Simulation summary

| Compound | Symmetry | Case | lab value | Functional | Remark | Result |
|---|---|---|---|---|---|---|
| GeMgP6Si2Zn2 | Cm, No. 8 | - | - | SevenNet-l3i5 (machine-learned potential) | - | E_form -0.22 eV/atom |
| Si2GeO6 | C2 | neutral H interstitial, 36-atom cell, from the pure elements | - | SevenNet-l3i5 (machine-learned potential) | - | E_f 1.35 eV |
| Mo3N4V | P-3m1, No. 164 | neutral vacancy on the Mo sublattice (v_{Mo}) (site 1 of 2), 32-atom supercell | - | vdW-DF | - | DOS within ~0.4 eV of E_F 0.457 states/eV per atom |
| PbTi3 (0001) | P63/mmc, No. 194 | t_film = 4.7 Å | - | DFT (PBE) | doubtful: it includes the strain energy of another functional's geometry | surface energy σ 1.25 J/m2 |
| CsCl-type ClK (110) | - | t_film = 10.9 Å | ClK (Fm-3m): electron affinity 0.6 eV (published photoelectric threshold minus luminescence-excitation gap) | PBE+D4 | - | conduction band minimum below the vacuum level 1.21 eV |
| PSn | P-3m1, No. 164 | Pb substituting for Sn (PbSn), 1 in every 18 substituted | - | DFT (PBE) | - | DOS within ~0.4 eV of E_F 0.211 states/eV per atom |
| alpha-B (0001) | R-3m, No. 166 | t_film = 4.2 Å | - | DFT (r2SCAN) | - | average nearest-neighbor distance ⟨d_NN⟩ 1.704 Å; separation of the film's two opposite outermost atomic planes 2.618 Å; shortest interatomic contact 1.656 Å |
| CoGeNiSi3 (11-20) | R3m, No. 160 | t_film = 7.7 Å | - | r2SCAN+SOC | doubtful: it includes the strain energy of another functional's geometry | surface energy σ 1.51 J/m2 |
| C4GeSi5 | Cm, No. 8 | N substituting for C (NC) (site 4 of 4), with 25% nitrogen | - | DFT (PBEsol) | - | DOS within ~0.4 eV of E_F 0.186 states/eV per atom |
| SSb2SeTe | R3m, No. 160 | free-standing 2D crystal, 1 layer thick | - | PBE+D3(BJ) | - | E_form -0.13 eV/atom |
| alpha-BLiO2 | - | - | volume 9.26 Å³/atom (diffraction) | DFT (r2SCAN) | - | V/N 9.2 Å3/atom |
| Au2In3Sb | R3m, No. 160 | neutral Sb on the Au site (SbAu) (next to 5 In and 3 Sb), +2% biaxial strain in the (0001) plane of the ordered structure, 24-atom supercell, referenced to the pure elements | - | DFT (PBEsol) | - | E_f 1.35 eV |
| alpha-OPb | - | Ga substituting for Pb (GaPb), 1 in every 16 substituted | - | DFT (r2SCAN) | - | total magnetic moment per cell 1 μ_B; maximum atom-resolved spin moment 0.245 μ_B |
| CoNiSi2 (001) | P21, No. 4 | t_film = 8.8 Å | - | DFT (PBEsol) | - | work function Φ 4.77 eV |
| ScGaN2 | Cm | neutral H interstitial, under +1% of biaxial strain in the (11-20) plane, 32-atom cell | - | PW91 | - | calculated widest DOS gap near the Fermi level E_F 1.900 eV; calculated gap between the highest occupied and lowest unoccupied levels 0.000 eV |
| MgO2Zn | P4/mmm, No. 123 | - | - | SevenNet-0 (machine-learned potential) | - | ΔH_mix relative to MgO (Fm-3m) and ZnO (Fm-3m) -11.21 meV atom⁻¹ |
| Cu2O (111) | Pn-3m, No. 224 | t_film = 9.8 Å | - | PBE+D3(BJ) | doubtful: it includes the strain energy of another functional's geometry | surface energy σ 1.12 J/m2 |
| BaC2Cl2N2PbS2 | Pm, No. 6 | - | - | rev-vdW-DF2 | - | volumetric mass density 4.061 g/cm^3; average nearest-neighbor distance ⟨d_NN⟩ 1.975 Å; unit cell dimension a 5.797 Å; lattice constant b 4.460 Å; lattice parameter c 8.539 Å; conventional unit cell angle β 100.2 ° |
| AlGaN2 | P3m1, No. 156 | neutral vacancy on the Al sublattice (VAl), 36-atom supercell | - | DFT (PBEsol) | doubtful: the moment doesn't fit the electron count, so bands are partly filled on this k-mesh | total magnetic moment per cell 0.588 μ_B; maximum atom-resolved spin moment 0.467 μ_B |
| aurostibite (AuSb2) | - | (001)-oriented surface, t_film = 10.2 Å | - | DFT (PBE) | - | surface energy σ 0.30 J/m2 |
| Al2GaN6Sc3 | C2/m, No. 12 | - | - | DFT (PBEsol) | - | volumetric mass density 4.702 g/cm^3; average nearest-neighbor distance ⟨d_NN⟩ 2.123 Å; unit cell dimension a 9.701 Å; lattice constant b 4.308 Å; lattice parameter c 6.119 Å; conventional unit cell angle β 108.9 ° |
| BiLu | - | (001)-oriented slab, ca. 12 Å thick, outermost bismuth exchanged for arsenic | - | DFT (PBE) | - | work function Φ 3.72 eV |
| rhombohedral In2S4Zn | R3m, No. 160 | neutral In on the Zn site (InZn), 28-atom supercell, referenced to the pure elements | - | DFT (LDA) | doubtful: it includes the strain energy of another functional's geometry | E_f -0.14 eV |
| BrCl3Mg2 | P3m1, No. 156 | neutral vacancy on the Cl sublattice (VCl) (site 2 of 3), 24-atom supercell | - | DFT (r2SCAN) | - | total magnetic moment per cell 1 μ_B; maximum atom-resolved spin moment 0.035 μ_B |
| CrF2 (001) | P21/c, No. 14 | t_film = 7.1 Å | - | CHGNet 0.3.0 (machine-learned potential) | - | surface energy σ 0.53 J/m2 |
| Ge2O6Ti | C222, No. 21 | - | - | DFT (PBEsol) | - | maximum zone-centre phonon frequency ω_max of the modelled cell 995.3 cm-1 |
| In3AlP2Sb2 | R3m | neutral In vacancy (next to 1 P and 3 Sb), 32-atom cell, from the pure elements | - | DFT (PBE) | doubtful: it includes the strain energy of another functional's geometry | E_f 0.46 eV |
| MnFe2Ni9 | P4/mmm | - | - | MEAM (force field) | - | elastic constant C44 103.9 GPa; ν (Hill average) 0.296 |
| C | - | Si substituting for C in a sheet, under +3.2% of biaxial strain in its plane, 1 in 32 | - | DFT (PBE) | doubtful: it includes the strain energy of another functional's geometry | ΔE_sub 2.83 eV |
| Cd2SSe (11-20) | R3m, No. 160 | t_film = 8.4 Å | - | AM05 | - | calculated min. direct gap 1.718 eV |
| CaF2-type NiSi2 (111) | - | t_film = 6.2 Å | - | DFT (LDA) | - | surface energy σ 1.32 J/m2 |
| Ge3N8Si3 | C2, No. 5 | Al substituting for Ge (AlGe) (site 1 of 2), 1 in every 6 substituted | - | PET-OMat-S (machine-learned potential) | - | ΔE_sub -1.69 eV |